First-principles data

DFT (LDA) predicts that KLiHI [P4mm] has a calculated direct gap Eg,dir of 3.626 eV. DFT (LDA) predicts that rhombohedral germanium telluride has a calculated direct gap Eg,dir of 0.475 eV. DFT-HSE06 predicts that Sc₈InGaAl₂N₁₂ [P1̄, no. 2] has a calculated direct gap Eg,dir of 1.877 eV. rev-vdW-DF2 gives 2H-tungsten diselenide a calculated direct gap Eg,dir of 1.516 eV. Experimentally, it has a smallest direct gap of 1.69 eV (0 K, reflectance of the A exciton). HSE06@PBE gives SnHf₃O₈ (tin hafnium oxide) [P3m1, no. 156] ((0001) plane strained biaxially by +1.6%) a calculated direct gap Eg,dir of 5.546 eV. HSE06@PBE predicts that Na₂SeO [P6̄m2, no. 187] has a calculated direct gap Eg,dir of 1.333 eV. AM05 gives ZrGeSi2O8 [I-4] (+1.5% biaxial strain in the (001) plane) a calculated direct gap Eg,dir of 2.102 eV. DFT-PBE gives ordered AgCl₀.₆I₀.₄ [Immm, no. 71] a calculated direct gap Eg,dir of 1.058 eV. HSE06@PBE gives LiSbTe₂ [P3̄m1, no. 164] (-1% strain applied along the [0001] axis) a calculated direct gap Eg,dir of 1.061 eV. DFT-PBE predicts that cubic Ba2BiTaO6 [Fm-3m] has a calculated direct gap Eg,dir of 2.684 eV. In experiments on Ba2BiTaO6 (R-3), the band gap is 3.2 eV (film, 40 nm, optical absorption). DFT-PBEsol gives W₃MoS₄Se₄ [P3m1, no. 156] ((0001) plane strained biaxially by -1%) a calculated direct gap Eg,dir of 1.184 eV. HSE06@PBE predicts that cubic gallium nitride (under 4 GPa pressure) has a calculated direct gap Eg,dir of 2.933 eV. In experiments on GaN (zincblende, F-43m) at ambient pressure, the band gap is 3.3 eV (low temperature). DFT-PBEsol gives B20 ruthenium monosilicide a calculated direct gap Eg,dir of 0.322 eV. In experiments on it, the band gap is 0.26 eV (electrical transport). GFN1-xTB (tight binding) gives AgCu₂Cl₃ (silver copper chloride) [I4̄m2, no. 119] a calculated direct gap Eg,dir of 1.645 eV. DFT-r2SCAN gives scandium tantalate [I4̄m2, no. 119] (+3% strain applied along the [100] axis) a calculated direct gap Eg,dir of 3.411 eV. HSE06@PBE gives a two-dimensional (2D) nanosheet of BiSb₃Se₄Te₂ (biaxial in-plane strain ε = +1.6%) a calculated direct gap Eg,dir of 1.483 eV. DFT-HSE06 predicts that a two-dimensional (2D) nanosheet of MoSeTe (remark: doubtful: the step to a band edge, which was taken from another method's bands, may not hold here) has a calculated direct gap Eg,dir of 0.432 eV. DFT-PBE gives NaMgVO4 [Cmcm] a calculated direct gap Eg,dir of 3.584 eV. r²SCAN+rVV10 gives CuGaSTe [R3m] (+2% uniaxial strain along [0001]) a calculated direct gap Eg,dir of 0.765 eV. DFT-PBEsol gives MgSiNSb [P3m1, no. 156] (remark: doubtful: the gap is so narrow that the bands may be crossed or inverted) a calculated direct gap Eg,dir of 0.093 eV. HSE06@PBE predicts that ordered W₀.₅Mo₀.₅O₂ [Cm, no. 8] (under 3 GPa pressure) has a calculated direct gap Eg,dir of 2.108 eV. GW (G₀W₀@PBE) predicts that Sn₂ZrS₆ (tin zirconium sulfide) [P3̄m1, no. 164] has a calculated direct gap Eg,dir of 2.428 eV. GLLB-SC gives Sn₄S₂SeTe [Pm, no. 6] ((100) plane strained biaxially by +1%) a calculated direct gap Eg,dir of 1.256 eV. SCAN gives cubic perovskite cesium lead bromide ((111) plane strained biaxially by -1%) a calculated direct gap Eg,dir of 1.847 eV.